DFT results

Formula	Space group	Case	Theory	Remark	Result	experimental value
tetragonal FeBiO3	-	+3% uniaxial strain along [100]	r²SCAN+rVV10	-	maximum local spin moment 3.940 Bohr magnetons; energy relative to the unstrained structure 5.306 meV per atom; axial stress under uniaxial loading (tensile positive) 4.507 GPa	unstrained FeBiO3 (R3c): ordered moment = 3.8 μB (for Fe, approximate)
demicheleite-(Br) (BiSBr)	-	+3.6% biaxial strain in the (010) plane	DFT-LDA	-	CBM effective mass 0.37 m_e	-
orthorhombic CuC2N3	Pnma	+2% biaxial strain in the (001) plane, other dimensions held	r2SCAN meta-GGA	-	theoretical energy band gap 3.0 eV	-
MgMoN2	P63/mmc	-	PET-OMAD-S (machine-learned potential)	-	average volume per atom 10 Å³ per atom	volume = 9.68 Å³/atom (298 K, diffraction)
orthorhombic CuSrO2	Cmcm	-2.4% uniaxial strain along [001]	HSE06 hybrid DFT	-	theoretical energy band gap 0.0 eV	unstrained CuSrO2 (Cmcm): band gap = 1.42 eV (single crystal, 300 K, polarized absorption)
MoWO6	P4mm	-3% biaxial strain in the (001) plane	DFT (PBEsol)	-	energy relative to the unstrained structure 32.33 meV per atom; mean in-plane stress σ_∥ (positive = tensile) -11.54 GPa	-
Hf3ZrO8	Amm2	+2% biaxial strain in the (001) plane	TM	-	average volume per atom 11 Å³ per atom	-
Ge5Si10C	P3m1	-	MACE-MPA-0 (machine-learned potential)	-	E_form 0.1 eV per atom	-
CoFeAs	F-43m	-	rSCAN	-	D(E) averaged from about 0.2 eV below to about 0.2 eV above E_F 1.388 states/eV per atom; ⟨v_F⟩ 2.737 10⁵ m/s; spin polarisation of the electronic states near the Fermi level -50.60 %; maximum local spin moment 2.555 Bohr magnetons	-
hexagonal Zr5HfS6	P-62m	-	DFT (PBEsol)	-	D(E) averaged from about 0.4 eV below to about 0.4 eV above E_F 0.402 states/eV per atom; G_Hill 54.38 GPa; VRH-averaged elastic modulus E 143.1 GPa; c11 176.2 GPa; c12 109.5 GPa; c13 91.82 GPa	-
LiH4PCO3	P21/c	+1.2% uniaxial strain along [010]	r²SCAN+D3(BJ)	doubtful: the cell may not be fully relaxed	average transverse strain -0.506 %	-
half-Heusler BiNiHo	-	-	DFT (PBEsol)	-	net magnetization 1.3 μB/atom	-